Calculated properties

Q: What does r²SCAN+rVV10 give for Au2TlP2 (space group Cmcm)?
A: The volume per atom is 21 Å^3/atom.

Task: estimate the DFT-r2SCAN result for RhF7 (space group Fmm2).
Answer: formation energy from the elements -1.1 eV/atom

Task: estimate the r²SCAN+U result for Ra2NdFeO5 (space group P21/c).
Answer: O2 release energy 7.07 eV per molecule and mass loss as O2 in the first decomposition step 3.3 %

Q: What does r²SCAN+rVV10 give for K3SnSb3 (space group Cm)?
A: The magnetic moment is 0.0 μB/atom.

Task: estimate the DFT-r2SCAN result for NaBeH3 (space group Pnma).
Answer: volume per atom 10 Å^3/atom

Q: What does DFT-HSE06 give for Na2NiC2 (space group P-3m1)?
A: The theoretical direct gap Eg^dir is 0.50 eV.

Task: estimate the DFT-r2SCAN result for Lu2Zr3Ga4 (space group Cmcm).
Answer: mass per unit volume 8.16 g/cm^3, E_coh 4.68 eV/atom and total DOS at the Fermi energy 0.92 per eV per atom

Q: What does DFT-r2SCAN give for NaBH4 (space group F-43m)?
A: The magnetic moment is 0.0 μB/atom.

Q: What does DFT-HSE06 give for Rb2NiPdF6 (space group I4/mmm)?
A: The theoretical bandgap is 3.3 eV.

Task: estimate the r²SCAN+rVV10 result for Rb2NiPtCl6 (space group Fm-3m).
Answer: theoretical direct gap Eg^dir 1.07 eV

Task: estimate the DFT-r2SCAN result for CsBeSbF6 (space group P21).
Answer: volume per atom 18 Å^3/atom

Q: What does DFT-r2SCAN give for jacutingaite (HgPt2Se3)?
A: The mass per unit volume is 10.65 g/cm^3, the formation energy with respect to competing phases is -47 meV per atom, the E_coh is 3.67 eV/atom and the total DOS at the Fermi energy is 0.12 per eV per atom.
As measured, it has a density of 10.9 g/cm³ (jacutingaite, synthetic).

Q: What does r²SCAN+U give for Cs4Mn3Br12 (space group Im-3m)?
A: The magnetic moment is 0.7 μB/atom.

Q: What does DFT-HSE06 give for SrAlTaO5 (space group C2/c)?
A: The theoretical direct gap Eg^dir is 5.63 eV.

Q: What does DFT-r2SCAN give for LaNi4Be (space group P6/mmm)?
A: The mass per unit volume is 7.90 g/cm^3, the formation energy with respect to competing phases is 32 meV per atom, the E_coh is 4.69 eV/atom and the total DOS at the Fermi energy is 0.52 per eV per atom.

Q: What does r²SCAN+rVV10 give for rhombohedral Bi2Te3 (spin polarisation off)?
A: The formation energy from the elements is -0.3 eV/atom.
Experimentally, Bi2Te3 (R-3m) has a formation enthalpy of -77.4 kJ/mol (298 K).

Q: What does DFT-HSE06 give for Be4In5Ir3S16 (space group P-1)?
A: The theoretical direct gap Eg^dir is 2.23 eV, the theoretical band gap in the presence of spin-orbit coupling is 2.20 eV and the mass per unit volume is 5.37 g/cm^3.

Task: estimate the r²SCAN+rVV10 result for post-perovskite CaPtO3.
Answer: formation energy from the elements -1.8 eV/atom

Task: estimate the DFT-PBE result for spinel MgV2O4 (space group Fd-3m).
Answer: modulus of elasticity in shear 61 GPa and Young modulus 164 GPa

Task: estimate the r²SCAN+D4 result for Hg3F2 (space group I4/mmm).
Answer: formation energy from the elements -1.0 eV/atom

Q: What does DFT-PBE give for ScPt2Al (space group Cmcm)?
A: The magnetic moment is 0.0 μB/atom.

Q: What does r²SCAN+U give for NaFeO2 (space group R3)?
A: The largest atom-resolved magnetic moment is 3.72 μB, the magnetization is 0.00 T and the magnetic energy difference ΔE = E_other − EFM (lowest-energy other order) is -247 meV per magnetic atom.
In the lab, NaFeO2 (R-3m) shows a saturation moment per atom of 1.25 μB (in a saturating field, pulsed-field magnetization to 25 T). In the lab, NaFeO2 (β, Pna21) shows an ordered moment of 4.2 μB (for Fe, 290 K).

Q: What does r²SCAN+rVV10 give for NbZn (space group R-3m)?
A: The volume per atom is 16 Å^3/atom.

Task: estimate the DFT-PBE result for Hf6RuTe2 (space group P-62m).
Answer: formation energy from the elements -0.4 eV/atom

Q: What does r²SCAN+rVV10 give for Rb5I3BrCl (space group R3m)?
A: The volume per atom is 44 Å^3/atom.

Q: What does r²SCAN+U give for Li2MnCrO4 (space group C2/c)?
A: The theoretical bandgap is 1.7 eV.

Task: estimate the DFT-PBE result for Li13Si3 (space group C2/m).
Answer: total DOS at the Fermi energy 0.25 per eV per atom

Q: What does r²SCAN+U give for Cs2CrTiCl6 (space group P2/c)?
A: The mass per unit volume is 3.32 g/cm^3 and the formation energy with respect to competing phases is 2 meV per atom.

Task: estimate the r²SCAN+rVV10 result for L21 Co2NbAl.
Answer: magnetic moment 0.5 μB/atom
Measurements on Co2NbAl (Fm-3m) find a saturation moment per atom of 0.3375 μB.

Task: estimate the DFT-HSE06 result for Hg3Zn2Te5 (space group Imm2).
Answer: theoretical direct gap Eg^dir 0.73 eV

Q: What does DFT-r2SCAN give for La3Ti2N6 (space group I4/mmm)?
A: The modulus of elasticity in shear is 77.8 GPa and the Young modulus is 201 GPa.

Q: What does DFT-HSE06 give for AgAuIn2Te4 (space group Pbam)?
A: The theoretical bandgap is 1.0 eV.